{"formula": "Ti3Ru2Cu", "sg": "P4/mmm", "case": "neutral Ti-on-Ru antisite, 24-atom cell, from the pure elements", "xc": "DFT-LDA", "remark": "doubtful: it includes the strain energy of another functional's geometry", "E_f [eV]": 1.7}
{"formula": "ScHf2Si2", "sg": "No. 127", "xc": "GGA-PBEsol", "D(E) averaged from about 0.2 eV below to about 0.2 eV above E_F [states/eV per atom]": 0.980, "shear modulus (VRH average) [GPa]": 86.60, "Young's modulus (Voigt–Reuss–Hill average) [GPa]": 213.3, "C11 [GPa]": 251.2, "C12 [GPa]": 65.34, "C13 [GPa]": 95.93}
{"formula": "ordered ZnSn0.5Si0.5N2", "sg": "No. 31", "case": "Ge incorporated on the Si sublattice (GeSi), 1 out of 4", "xc": "DFT-LDA", "remark": "doubtful: it includes the strain energy of another functional's geometry", "substitutional energy [eV]": 2.3}
{"formula": "platinum (110) surface", "sg": "No. 139", "case": "thickness t = 16.6 Å", "xc": "WC", "D(E) averaged from about 0.2 eV below to about 0.2 eV above E_F [states/eV per atom]": 1.216}
{"formula": "ordered Ge0.4375Si0.5625", "sg": "No. 8", "xc": "TASK", "calculated maximum bandgap in the neighbourhood of the Fermi energy [eV]": 0.929, "calculated highest occupied to lowest unoccupied eigenvalue gap [eV]": 0.929}
{"formula": "Al₅Mo", "sg": "R3̄c", "case": "bismuth substituting for aluminum (next to 10 Al and 2 Mo), x_Bi = 10%", "xc": "DFT-LDA", "D(E) averaged from about 0.4 eV below to about 0.4 eV above E_F [states/eV per atom]": 0.433}
{"formula": "Fe2Co2PtNi", "sg": "P-3m1", "case": "(10-10) surface, 10.5 Å film", "xc": "GGA-PBEsol", "magnetization M [μB/atom]": 1.7}
{"formula": "In5AlAs4Sb2", "sg": "No. 1", "case": "Se incorporated on the Sb sublattice (SeSb) (next to 1 Al and 3 In), 1 out of 4", "xc": "GGA-PBEsol", "remark": "doubtful", "substitutional energy [eV]": -0.5}
{"formula": "ordered Hf0.25Zr0.5Ti0.25N (010) surface", "sg": "No. 12", "case": "thickness t = 6.3 Å", "xc": "r2SCAN+D3(BJ)", "D(E) averaged from about 0.2 eV below to about 0.2 eV above E_F [states/eV per atom]": 0.470}
{"formula": "delafossite LaCuO2", "sg": "R-3m", "case": "Ge substituting for Cu, 1 in 8", "xc": "HSE", "substitutional energy [eV]": 1.1}
{"formula": "Ca4Ag2ZnGa", "sg": "No. 166", "xc": "r²SCAN", "D(E) averaged from about 0.2 eV below to about 0.2 eV above E_F [states/eV per atom]": 0.513}
{"formula": "ordered Sc2Hf0.5Ti1.5Ir3", "sg": "No. 8", "xc": "r²SCAN", "calculated band gap [eV]": 0.0}
{"formula": "fergusonite lutetium niobate", "case": "Cd incorporated on the Lu sublattice (CdLu), 1 out of 4", "xc": "PET-OMat-S (machine-learned potential)", "substitutional energy [eV]": 8.7}
{"formula": "Cu2AlGaBr8", "sg": "C2", "xc": "GGA-PBEsol", "E_f [eV/atom]": -0.9}
{"formula": "Pd6AgSb", "sg": "No. 123", "case": "Li incorporated on the Ag sublattice (LiAg), 1 out of 4", "xc": "GGA-PBEsol", "D(E) averaged from about 0.4 eV below to about 0.4 eV above E_F [states/eV per atom]": 0.781}
{"formula": "ordered Mg0.2Cd0.8O", "sg": "No. 82", "xc": "HSE03", "calculated direct band gap [eV]": 1.414}
{"formula": "Ga2AlN3", "sg": "No. 9", "case": "Mn incorporated on the Al sublattice (MnAl), 1 out of 6", "xc": "HSE", "substitutional energy [eV]": 3.6}
{"formula": "In2Al4As5Sb", "sg": "No. 156", "case": "Ge incorporated on the Al sublattice (GeAl) (site 2 of 4), 1 out of 16", "xc": "GGA-PBEsol", "substitutional energy [eV]": 1.4}
{"formula": "TiAl6 (100) surface", "sg": "No. 12", "case": "thickness t = 14.2 Å", "xc": "DFT-LDA", "calculated band gap [eV]": 0.0}
{"formula": "RbMo3Se3 (0001) surface", "sg": "No. 176", "case": "thickness t = 8.9 Å", "xc": "DFT-LDA", "remark": "doubtful: it includes the strain energy of another functional's geometry", "specific surface energy [J/m2]": 1.0}
{"formula": "monoclinic Cu2SiS3", "xc": "r2SCAN50", "calculated maximum bandgap in the neighbourhood of the Fermi energy [eV]": 5.557, "calculated highest occupied to lowest unoccupied eigenvalue gap [eV]": 5.557, "experiment": "band gap = 2.56 eV (powder)"}
{"formula": "ZnAl3 (010) surface", "sg": "No. 12", "case": "thickness t = 8.4 Å", "xc": "GGA-PBEsol", "D(E) averaged from about 0.2 eV below to about 0.2 eV above E_F [states/eV per atom]": 0.420}
{"formula": "LiSn2Cl5", "sg": "No. 1", "xc": "r²SCAN", "calculated band gap [eV]": 2.7}
{"formula": "NbPt3Al2", "sg": "P4/mmm", "case": "(101) surface, 8.2 Å film", "xc": "HSE", "D(E) averaged from about 0.2 eV below to about 0.2 eV above E_F [states/eV per atom]": 0.338}
{"formula": "Ta8Rh (100) surface", "sg": "No. 139", "case": "thickness t = 9.7 Å", "xc": "DFT-LDA", "workfunction [eV]": 3.6}
{"formula": "Hf2CN4 (10-11) surface", "sg": "No. 164", "case": "thickness t = 14.2 Å", "xc": "WC", "remark": "doubtful: it includes the strain energy of another functional's geometry", "specific surface energy [J/m2]": 1.0}
{"formula": "Ir2NiO6 (001) surface", "sg": "No. 136", "case": "thickness t = 18.5 Å", "xc": "DFT-LDA", "calculated band gap [eV]": 0.0}
{"formula": "V8Mo (100) surface", "sg": "No. 139", "case": "thickness t = 8.9 Å", "xc": "GGA-PBEsol", "workfunction [eV]": 3.9}
{"formula": "In4Se3S", "sg": "Pm", "xc": "HSE06+D3(BJ)", "calculated maximum bandgap in the neighbourhood of the Fermi energy [eV]": 1.279, "calculated highest occupied to lowest unoccupied eigenvalue gap [eV]": 1.279}
{"formula": "ordered W0.5Mo0.5Se0.5Te1.5", "sg": "No. 156", "case": "Fe incorporated on the Mo sublattice (FeMo) (site 1 of 2), 1 out of 6", "xc": "r²SCAN", "total spin magnetic moment of the cell [Bohr magnetons]": 1.962, "largest local spin magnetic moment μ_spin [Bohr magnetons]": 2.369}
{"formula": "TiNiCu2", "sg": "P21/m", "case": "(010) surface, 5.6 Å film", "xc": "r2SCAN+rVV10", "workfunction [eV]": 4.1}
{"formula": "NbPtCu", "sg": "No. 187", "xc": "MACE-MPA-0 (machine-learned potential)", "minimum optical phonon frequency ω_min at the Γ point (imaginary modes negative) [cm-1]": 61.51}